Task: estimate the B3LYP result for C6H2B2Cl2O4 [P-1] (at 2 GPa).
Answer: theoretical VBM–CBM gap 4.7 eV

Q: What does r²SCAN+rVV10 give for Sn3VS3Se5 [Pm]?
A: The theoretical VBM–CBM gap is 0.0 eV.

Task: estimate the PBEsol+D3(BJ) result for Ca2GeS4 [P2_1/m] (uniaxial strain ∥ [001]: +2.4%).
Answer: theoretical VBM–CBM gap 2.1 eV

Task: estimate the TASK result for InS [Pnnm] (uniaxial strain ∥ [001]: +1.5%).
Answer: theoretical VBM–CBM gap 2.6 eV
When unstrained InS (β, orthorhombic, Pnnm) is measured, the band gap is 2.07 eV (indirect).

Q: What does r²SCAN give for WV2Ti [Immm] (under biaxial strain of -3% in the (100) plane)?
A: The theoretical VBM–CBM gap is 0.0 eV.

Task: estimate the HSE06 result for Ta2P3 [C2/m].
Answer: theoretical VBM–CBM gap 0.0 eV

Q: What does r²SCAN+SOC give for Nb2VNi [Ama2] (+0.8% uniaxial strain along [010])?
A: The theoretical VBM–CBM gap is 0.0 eV.

Q: What does r²SCAN give for wurtzite ZnTe [P6_3mc] (under biaxial strain of +3% in the (11-20) plane)?
A: The theoretical VBM–CBM gap is 1.4 eV.
Experimentally, ZnTe (P63mc) has a band gap of 2.3 eV (nanostructure, micro-photoluminescence of single nanowires at room temperature).

Q: What does HISS+SOC give for ordered TaSe0.75S1.25 [Cm] (Cm ordered phase, 50% dissimilar pairs)?
A: The theoretical VBM–CBM gap is 0.0 eV.

Q: What does HSE06 give for Ta2Ca2O7 [C2/m]?
A: The theoretical VBM–CBM gap is 6.2 eV.

Task: estimate the HSE06@PBE result for Ta2NaKO6 [Amm2].
Answer: theoretical VBM–CBM gap 4.0 eV

Task: estimate the HSE06 result for Mn3Co3Ni2 [Immm] (+1% biaxial strain in the (100) plane).
Answer: theoretical VBM–CBM gap 0.0 eV

Q: What does HSE06 give for Be4Cd2Se3Te3 [P3m1] (biaxially strained by +2.4% in the (0001) plane, cell otherwise fixed)?
A: The theoretical VBM–CBM gap is 1.4 eV.

Task: estimate the r²SCAN+SOC result for PdIrLa [Imma] (under biaxial strain of +3% in the (001) plane).
Answer: theoretical VBM–CBM gap 0.0 eV

Task: estimate the r²SCAN result for CoReSi [P-62m].
Answer: theoretical VBM–CBM gap 0.0 eV

Q: What does HSEsol give for InSbS4 [P-1] (in the InSbSe4 lattice)?
A: The theoretical VBM–CBM gap is 0.0 eV.

Task: estimate the r²SCAN result for trirutile Ta2NiO6.
Answer: theoretical VBM–CBM gap 2.4 eV

Task: estimate the HSE06+D3 result for beta-GaSe (uniaxial strain ∥ [11-20]: -2%).
Answer: theoretical VBM–CBM gap 2.1 eV
In the lab, unstrained GaSe (P63/mmc) shows a band gap of 1.98 eV (295 K, optical absorption).

Q: What does HSE06 give for ordered HfS0.4Se1.6 [C2/m]?
A: The theoretical VBM–CBM gap is 1.2 eV.
Experiment gives HfS0.4Se1.6 (alloy, CdI2-type layered hexagonal, P-3m1) a band gap of 1.35 eV (300 K, optical absorption).

Q: What does HSE06 give for PtBaO3 [Cmcm] (in the SrPtO3 lattice)?
A: The theoretical VBM–CBM gap is 2.6 eV.

Q: What does HSE06 give for Ag2MgTeSe4 [Imma] (Imma ordered phase, 46% dissimilar pairs)?
A: The theoretical VBM–CBM gap is 0.0 eV.

Q: What does LAK give for In2Al2P3Sb [Cm]?
A: The theoretical VBM–CBM gap is 1.0 eV.

Q: What does HISS give for AsOF [P2_1]?
A: The theoretical VBM–CBM gap is 5.5 eV.

Task: estimate the PBEsol result for Sc2VAsO8 [I-4] (+2% uniaxial strain along [001]).
Answer: theoretical VBM–CBM gap 2.5 eV